Computed values

1. Heusler ScPt2Al: r2SCAN+SOC volume 16.0 Å³ per atom
2. RuPt in Pm-3m, on the lattice of RuAl: optB88-vdW density of states within about 0.2 eV of the Fermi level 1.257 states/eV per atom, mean Fermi velocity 4.435 10⁵ m/s, elastic constant C11 266.1 GPa, elastic constant C12 488.5 GPa, elastic constant C44 255.0 GPa
3. manganese aluminum boride MAB phase in Cmmm, uniaxial [001] strain of +2%: PBEsol density of states within about 0.2 eV of the Fermi level 0.559 states/eV per atom, spin polarisation near the Fermi level 45.45 %, largest spin moment on one atom 0.436 μB, energy relative to the unstrained cell 4.388 meV/atom, uniaxial stress, positive in tension 7.207 GPa [experimental value: unstrained Mn2AlB2 (Cmmm): ordered moment = 0.71 μB (for Mn, 1.6 K, neutron powder diffraction)]
4. Mo2VSe6 in C2/m: rev-vdW-DF2 net magnetic moment 0.04 μB per atom
5. CuAlF6 in P-3: r2SCAN (remark: doubtful) net magnetic moment 0.08 μB per atom
6. beta′-TaRu, biaxial ε_∥ = -0.5%, (100) plane: MACE-MPA-0 (machine-learned potential) energy relative to the unstrained cell 0.747 meV/atom, mean in-plane stress, positive in tension -1.462 GPa
7. Ca3Ga4Al2 in C2/m: SOGGA11 theoretical band gap 0.00 eV
8. Ti2ZrC in P63/mmc: HSE06 formation energy -0.54 eV per atom
9. Zr8OsRu in P-1: HSE06 density of states within about 0.2 eV of the Fermi level 0.858 states/eV per atom
10. C3H20N4O10 in Fmm2, at 4 GPa: optB86b-vdW mean electron effective mass 0.69 electron masses
11. Ru3Ir2Ni2 in R-3m: PBEsol formation energy 0.10 eV per atom
12. ZnZrF6 in R-3m, on the lattice of CdZrF6: HSE06 theoretical smallest direct gap 8.131 eV
13. TiZn7 in Fm-3m: rMS-RPBEl theoretical band gap 0.00 eV
14. Fe4Co3Pt in I4/mmm: PBEsol density of states within about 0.2 eV of the Fermi level 0.847 states/eV per atom, spin polarisation near the Fermi level -63.47 %, largest spin moment on one atom 2.717 μB, magnetocrystalline anisotropy (positive for an easy axis) 0.202 meV/atom, magnetocrystalline anisotropy per volume (positive for an easy axis) 2.781 MJ/m³, orbital moment of the most magnetic element 0.059 μB
15. TiVN2 in R-3m: r2SCAN+rVV10 density of states within about 0.2 eV of the Fermi level 0.533 states/eV per atom, mean Fermi velocity 4.690 10⁵ m/s
16. NpAsSe in P4/nmm: HSE06 theoretical band gap 0.00 eV
17. Cd3STe2 in Imm2: PBEsol hole mass (harmonic mean over directions) 0.145 m_e
18. ordered Cs0.5K0.5CuC2 in P4/mmm: r2SCAN density 2.784 g/cm³, mean distance to the nearest neighbour 1.908 Å, lattice constant a 4.590 Å, lattice constant c 19.65 Å, mean distance from the Cs site to its 8 nearest neighbours 3.305 Å
19. LiAcFeH6 in P3m1: PET-OMat-S (machine-learned potential) volume 9.9 Å³ per atom
20. C7H4BrNS in P21: r2SCAN+D3(BJ) (remark: doubtful) hole mass (harmonic mean over directions) 3.999 m_e
21. MgSnCl6 in P312: PBEsol static dielectric constant 9.1
22. Sr3Cd2SnGe in C2/c: PBEsol (remark: doubtful: it relaxed to a cell whose proportions differ from the given one's by over 8%) density of states within about 0.4 eV of the Fermi level 0.565 states/eV per atom, energy relative to the Imm2 order -2.247 meV/atom
23. Ti3Mo4 in I4/mmm: r2SCAN volume 16.0 Å³ per atom
24. VIr4Co3 in I4/mmm: PET-OMat-S (machine-learned potential) lowest optical phonon at the zone centre (negative if imaginary) 94.53 cm⁻¹